r2SCAN+U gives Cu2Cs2GeO4 (Fddd) a volume of 23.5 Å³/atom.
DFT-r2SCAN predicts that HfYN2 (Fd-3m) has a volume of 12.8 Å³/atom.
DFT-r2SCAN predicts that Sc4CaB4ON2 (P3m1) has a volume of 11.1 Å³/atom.
DFT-r2SCAN predicts that CuP2 (P21/c) has a volume of 16.0 Å³/atom. Measurements on CuP2 (P21/c) find a volume of 16.14 Å³/atom (diffraction).
DFT-r2SCAN predicts that Sn8Ge3Si (P-4) has a volume of 31.6 Å³/atom.
DFT-r2SCAN gives Ag2Mg2YBaLiSb4 (P2_1/m) a volume of 26.7 Å³/atom.
DFT-PBEsol predicts that Mo2LiN3 (R-3m) has a volume of 9.4 Å³/atom.
DFT-r2SCAN predicts that Sc2SeS (R3m) has a volume of 19.0 Å³/atom.
DFT-r2SCAN gives Ir5Al3Mn2Be2Se16 (P2/m) a volume of 20.3 Å³/atom.
DFT-r2SCAN gives Sn3CuTaHf4 (P-31m) a volume of 19.8 Å³/atom.
DFT-r2SCAN gives Sr2Cd17 (R-3m) a volume of 23.4 Å³/atom.
DFT-HSE06 gives GaN3 (C2/c) a volume of 17.4 Å³/atom.
DFT-r2SCAN gives SnGaAgSiP4 (I-4) a volume of 21.3 Å³/atom.
DFT-HSE06 predicts that monoclinic double perovskite HfMgLa2O6 has a volume of 13.1 Å³/atom.
DFT-r2SCAN gives Cu15Y2Ca (P6/mmm) a volume of 14.6 Å³/atom.
DFT-r2SCAN predicts that Sc5S4Cl2 (P-3m1) has a volume of 19.4 Å³/atom.